Computed values

LAK gives Ag2AuCo [Pmm2] (constrained to the IrAuAg2 lattice) a near-Fermi-level density of states (DOS, window half-width ≈ 0.2 eV) of 0.339 states/eV per atom, a near-EF spin polarization of -31.07 % and a maximum spin magnetic moment on a single atom of 2.215 μ_B.

PBE gives Hf2NbN3 [P-3m1] (+3% uniaxial strain along [0001]) a cell volume per atom of 11.5 Å^3/atom.

HSE06 gives a freestanding sheet of MoTe2 (in-plane εxx = εyy = +6%) a theoretical bandgap energy of 0.99 eV.

PBEsol gives HfMoN2 [P-3m1] (under an applied pressure of 7.5 GPa) (remark: doubtful) a near-Fermi-level density of states (DOS, window half-width ≈ 0.2 eV) of 0.254 states/eV per atom.

LDA gives GeO8Si2Sn [P1] ((001) in-plane biaxial strain of +1%) a cell volume per atom of 13.9 Å^3/atom.

PBEsol gives Co2FePd [P2_1/m] ((001) in-plane biaxial strain of -2.25%) a total magnetic moment per atom of 1.56 μB/atom.

r2SCAN predicts that Pb4SeTe3 [R3m] has an elastic stiffness constant C33 of 46.67 GPa, an elastic stiffness constant C44 of 30.74 GPa, a Hill-averaged Poisson ratio of 0.256, a longitudinal sound speed in the polycrystalline material of 2.844 km/s, a shear sound speed (polycrystalline) of 1.628 km/s and a Debye characteristic temperature from elastic data of 165.8 K.

mBJ predicts that Cs4S4Sn [P-43m] ((001) in-plane biaxial strain of +1.2%) has a theoretical bandgap energy of 3.43 eV.

PBE predicts that CNNbW [Pmm2] (under +0.75% shear between [001] and [010]) has a near-Fermi-level density of states (DOS, window half-width ≈ 0.2 eV) of 0.117 states/eV per atom, a strain energy per atom of 0.413 meV/atom and a σ_shear of 1.588 GPa.

PBEsol predicts that Li [Im-3m] has a bulk elastic modulus of 13 GPa. Measurements on it find a bulk modulus of 11.8 GPa (298 K, isothermal).

r2SCAN gives AlBiGaO6Sc [R3] (remark: without LO-TO splitting) a maximum zone-center phonon frequency (no LO-TO splitting) of 709 1/cm.

CHGNet 0.3.0 (machine-learned potential) predicts that MoTiV4 [F-43m] (-1.6% [001] uniaxial strain) has a strain energy per atom of 0.835 meV/atom and a tension-positive uniaxial stress of -1.008 GPa.

PBEsol predicts that BGaP2 [P3m1] has a lowest q = 0 optical phonon frequency ν_opt (minus sign if imaginary) of 113.9 1/cm.

PBE predicts that rock-salt CrN (remark: not the ground state; doubtful) has a bulk elastic modulus of 198 GPa. As measured, it has a bulk modulus of 257 GPa (powder, 300 K, synchrotron X-ray diffraction in a large-volume press).

r2SCAN predicts that rock-salt BiSe has a near-Fermi-level density of states (DOS, window half-width ≈ 0.2 eV) of 0.744 states/eV per atom, a mean magnitude of the group velocity on the Fermi surface of 9.999 10⁵ m/s, an elastic stiffness constant C11 of 113.7 GPa, an elastic stiffness constant C12 of 35.16 GPa and an elastic stiffness constant C44 of -10.10 GPa.

r2SCAN predicts that a freestanding sheet of GaIn5Se6 (in-plane εxx = εyy = +1.5%) has a strain energy per atom of 3.507 meV/atom and an average in-plane stress (tensile positive) of 1.102 N/m.

r2SCAN gives Al3InN4 [I4/mmm] (-1.2% [001] uniaxial strain) (remark: doubtful) a hole eff. mass (directional harmonic avg.) of 0.475 m_0.

SevenNet-l3i5 (machine-learned potential) predicts that Cu2O4Si [I4_1/amd] ((001) in-plane biaxial strain of +1.6%) has a strain energy per atom of 4.583 meV/atom and an average in-plane stress (tensile positive) of 4.280 GPa.

GFN1-xTB (tight binding) gives GaS8W4 [F-43m] ((001) in-plane biaxial strain of -0.75%) a strain energy per atom of 0.843 meV/atom and an average in-plane stress (tensile positive) of -1.266 GPa.

PET-OMat-S (machine-learned potential) gives SnPt3 [Pm-3m] (on the lattice of VPt3) (remark: without LO-TO splitting) a maximum zone-center phonon frequency (no LO-TO splitting) of 219 1/cm.

LDA gives InGaSeTe [R3m] a cell volume per atom of 28.8 Å^3/atom.

PBEsol gives a freestanding sheet of GeSb2SeTe3 (remark: doubtful) a conduction band minimum below the vacuum level of 4.79 eV.

LDA predicts that HfOS [P2_13] has a hole eff. mass (directional harmonic avg.) of 0.592 m_0.

LDA gives Si2Sn [I-4m2] ((110) in-plane biaxial strain of +0.8%) (remark: without LO-TO splitting) a maximum zone-center phonon frequency (no LO-TO splitting) of 445 1/cm.

r2SCAN predicts that Cu4InSn [F-43m] (under an applied pressure of 8 GPa) has a theoretical bandgap energy of 0.00 eV.

PBEsol gives TaW [I4_1/amd] a near-Fermi-level density of states (DOS, window half-width ≈ 0.4 eV) of 0.734 states/eV per atom.

PET-MAD-S 1.6 (machine-learned potential) gives Br2KTl [P-3m1] a bulk elastic modulus of 16 GPa.

r2SCAN predicts that BaCd2Sb2 [P-3m1] (constrained to the BaCd2As2 lattice) has a GH of 13.89 GPa, a VRH Young's modulus of 39.43 GPa, an elastic stiffness constant C11 of 124.0 GPa, an elastic stiffness constant C12 of 68.97 GPa and an elastic stiffness constant C13 of 59.84 GPa.

PBE gives Ta2O5 [Pmmn] (+0.5% biaxial strain in the (001) plane) a cell volume per atom of 14.3 Å^3/atom. In the lab, unstrained Ta2O5 (Pmmm) shows a volume of 12.73 Å³/atom (diffraction).

SevenNet-0 (machine-learned potential) gives SnSi3O8 [C2] (+3% uniaxial strain along [010], other dimensions held) a strain energy per atom of 1.338 meV/atom and a tension-positive uniaxial stress of 0.770 GPa.

PET-MAD-S 1.6 (machine-learned potential) predicts that Ru11W [R32] has a cell volume per atom of 13.7 Å^3/atom.

PW91 predicts that Se3W [P4/ncc] (remark: doubtful: it includes the strain energy of another functional's geometry) has an E_form of -0.12 eV per atom.